Calculated properties

r2SCAN run on K2PtCr9S16 [P-1, #2] finished: largest atomic moment = 2.80 μB, magnetisation = 0.00 T, lead of parallel spins over the best other order = -12.3 meV per magnetic atom
r2SCAN+rVV10 run on T′-phase lanthanum copper oxide finished: volume = 14.2 Å³ per atom [expt.: La2CuO4 (Cmce): volume 13.63 Å³/atom (diffraction)]
r2SCAN run on Sr4Be3Si5 [P-6m2, #187], without spin polarization finished: bulk modulus = 62 GPa
r2SCAN run on SrAcVTcO6 [C2/m, #12] finished: volume = 12.5 Å³ per atom